r²SCAN+SOC predicts that ordered LaAl$_{0.75}$Ga$_{0.25}$ (space group C2/m) has a formation energy of -0.51 eV atom⁻¹.

r²SCAN+D3(BJ) predicts that C8H8Br4 (space group P21/c) (at 2 GPa) has a hole effective mass (harmonic mean over directions) of 1.299 mₑ.

HSE06 hybrid DFT gives Na$_{3}$LiGa$_{4}$C$_{4}$ (space group P$\bar{6}$m2) a formation energy of 0.36 eV atom⁻¹.

r2SCAN meta-GGA predicts that orthorhombic MgSiN2 (space group Pna21) (+1.6% uniaxial strain along [001]) has a V/N of 10.7 Å^3/atom.

TASK gives Zr$_{2}$TiS$_{4}$Se$_{2}$ (space group P3m1) (+1% uniaxial strain along [11-20]) a theoretical E$_{g}$^dir of 0.404 eV.

PBEsol+DMFT gives MoMnAs (space group P4/nmm) (+3% uniaxial strain along [100], other dimensions held) a maximum dynamically screened moment of a d shell in the paramagnetic state of 3.202 Bohr magnetons and an instantaneous d-shell moment (maximum over sites) of 3.431 Bohr magnetons.

HSE06+D3 predicts that α-O (space group C2/m) has a unit cell dimension a of 6.044 Å, a cell length b of 3.435 Å, a length of lattice vector c of 4.319 Å, a crystallographic density D$_{x}$ of 1.407 g/cc, a nearest-neighbor distance averaged over all atoms of 1.209 Å and an interaxial angle β in the conventional cell of 122.6 °. In the lab, it shows a density of 1.53 g/cm³ (α, crystallographic).

TASK gives beta-SnS (space group Cmcm) (-1.6% uniaxial strain along [010]) a threshold energy for strong absorption (10 per micrometer) of 1.890 eV, an optical reflectance for 589 nm light of 41.30 %, a n at 589 nm of 4.371, an extinction coefficient k at 589 nm of 0.966, a n at 193 nm of 1.331 and an extinction coefficient k at 193 nm of 2.097. In experiments on unstrained SnS (orthorhombic), the refractive index is 3.6 (single crystal, infrared, extrapolated to zero wavelength, excluding lattice and free-carrier parts, infrared reflection).

DFT-LDA gives an ultrathin sheet of MgCl$_{2}$ (-0.5% biaxial strain in its plane) an ionization energy of 8.30 eV.

mBEEF predicts that CaGa$_{2}$S$_{4}$ (space group I4/m) (remark: doubtful: it includes the strain energy of another functional's geometry) has a formation energy of -1.19 eV atom⁻¹.

HSE06 hybrid DFT predicts that AgBC4PN3 (space group R3m) (+2.4% uniaxial strain along [11-20], other dimensions held) has a theoretical bandgap energy of 5.10 eV.

DFT (PBEsol) gives AgGa5 (space group I4/mcm) (remark: without LO-TO splitting) a highest-frequency Γ mode without LO–TO splitting of 210 cm-1.

r2SCAN meta-GGA gives NbWMo2 (space group Fm-3m) a mean density of states in a window of roughly ±0.2 eV centred on E$_{F}$ of 0.468 states/eV per atom and a mean Fermi speed of 7.325 10⁵ m/s.

HSE06 hybrid DFT gives Ti$_{4}$Co$_{3}$IrP$_{4}$ (space group P$\bar{4}$3m) (on the lattice of Ti4Co3IrAs4) a theoretical E$_{g}$^dir of 1.452 eV and a median of the energy distribution of optical transitions of 4.388 eV.

HSE06+D3(BJ) gives Sb$_{2}$SSe$_{2}$ (space group C2/m) (at 0.5 GPa) a theoretical E$_{g}$^dir of 1.191 eV. As measured, Sb2SSe2 (alloy, Pnma) has a band gap of 1.25 eV (nanostructure, optical absorption).

DFT (PBEsol) gives Pd4NiIr (space group Amm2, No. 38) a longest Ir bond length in the first coordination shell of 2.743 Å.